Calculated properties

## trigonal Cd2HgZnS4 (P3m1), P3m1-ordered, unlike-pair fraction 30%
PET-OMAD-S+D3(BJ) (machine-learned potential) results
average volume per atom: 22.8 Å3/atom

## demicheleite-(Cl) (bismuth sulfide chloride)
LDA results
average volume per atom: 23.6 Å3/atom
experiment: volume 25.79 Å³/atom (diffraction)

## monoclinic In2GeSiO7 (Cm), ε_biax = -1.6% in the (100) plane
PBEsol results
average volume per atom: 12.3 Å3/atom

## rhombohedral IrCo3GeSi3 (R3), 10 GPa
SevenNet-l3i5 (machine-learned potential) results
average volume per atom: 11.4 Å3/atom

## hexagonal Ni2SSe (P-6m2)
PBEsol results
average volume per atom: 13.8 Å3/atom

## tetragonal yttrium dicarbide (I4/mmm)
r2SCAN results
average volume per atom: 13.9 Å3/atom
experiment: volume 13.95 Å³/atom (diffraction)

## tetragonal Pb3Ti2SnO9 (P4/mmm)
r2SCAN results
average volume per atom: 12.7 Å3/atom

## tetragonal AgAuF4 (silver tetrafluoroaurate) (I4/mcm), ε_biax = -1% in the (001) plane
PET-OMat-S+D3(BJ) (machine-learned potential) results
average volume per atom: 14.9 Å3/atom
experiment: unstrained AgAuF4 (I4/mcm): volume 15.12 Å³/atom (diffraction)

## fluorite-type cobalt disilicide, ε_biax = -3% in the (001) plane
GFN1-xTB (tight binding) results
average volume per atom: 13.5 Å3/atom
experiment: unstrained CoSi2 (Fm-3m): volume 12.87 Å³/atom (diffraction)

## rhombohedral PdNi (R-3m), ε_[11-20] = -0.5%, uniaxial
MEAM (force field) results
average volume per atom: 13.2 Å3/atom

## Ni2Cu3Al2 (R3m), -1% biaxial strain in the (0001) plane
PBEsol results
average volume per atom: 11.7 Å3/atom

## cubic Ba2ZnWO6 (barium zinc tungstate) (Fm-3m), ε_[110] = +1.2%, uniaxial
WC results
average volume per atom: 13.4 Å3/atom
experiment: unstrained Ba2ZnWO6 (Fm-3m): volume 13.37 Å³/atom (diffraction)

## monoclinic AgIn2 (C2/m)
PET-OMat-S (machine-learned potential) results
remark: doubtful: it relaxed to a cell whose proportions differ from the given one's by over 8%
average volume per atom: 23.4 Å3/atom
experiment: AgIn2 (I4/mcm): volume 22.17 Å³/atom (diffraction)

## orthorhombic HfZrTi2N4 (Cmmm)
r2SCAN results
average volume per atom: 10.8 Å3/atom

## tetragonal LaYLu2O6 (P4/mmm)
r2SCAN results
average volume per atom: 14.9 Å3/atom

## hexagonal SiGe (P6_3mc), ε_biax = -3% in the (11-20) plane
PET-OMAD-S (machine-learned potential) results
average volume per atom: 20.5 Å3/atom

## In2GaAlAs2P2 (Pmm2)
LDA results
average volume per atom: 23.4 Å3/atom

## InSn2NbO6 (P4/mmm)
SevenNet-0 (machine-learned potential) results
average volume per atom: 14.3 Å3/atom

## cubic Ac2ZnSn (Fm-3m), ε_biax = -0.5% in the (001) plane
PBEsol results
average volume per atom: 30.7 Å3/atom

## orthorhombic Ti3TaSi2Ge2 (Pmmm)
LDA results
average volume per atom: 14.8 Å3/atom

## bcc vanadium metal, 6 GPa
PBEsol results
average volume per atom: 12.6 Å3/atom
experiment: V (Im-3m) at ambient pressure: volume 13.72 Å³/atom (diffraction)

## Ir2FeSn (Fm-3m)
LDA results
average volume per atom: 14.6 Å3/atom

## WMoSi4 (P4/mmm), +2% uniaxial strain along [110]
PBE results
average volume per atom: 13.9 Å3/atom

## Ru4CSi3 (R3)
r2SCAN+rVV10 results
average volume per atom: 12.5 Å3/atom

## orthorhombic Mo2STe3 (Imm2), ε_biax = +0.5% in the (010) plane
r2SCAN+rVV10 results
average volume per atom: 24.3 Å3/atom

## tetragonal YTi2NbO8 (I-4)
PBEsol results
average volume per atom: 10.7 Å3/atom

## In2AlN3 (P-3m1), at 2 GPa
PBE results
average volume per atom: 11.4 Å3/atom

## rhombohedral Hg2AsF (R3m), 1 GPa
PBE results
average volume per atom: 25.8 Å3/atom

## Y2CoAl8 (P4/mmm), at 15 GPa
CHGNet 0.3.0 (machine-learned potential) results
average volume per atom: 16.0 Å3/atom

## tetragonal Cs4LiFeBr8 (P4/mmm), ε_biax = +1.5% in the (001) plane
PET-OMat-S (machine-learned potential) results
average volume per atom: 48.5 Å3/atom

## trigonal Ag2CuClBr2 (P3m1)
PET-OMat-S (machine-learned potential) results
average volume per atom: 22.0 Å3/atom

## rhombohedral ScInGa2O6 (R3)
PBE results
average volume per atom: 11.3 Å3/atom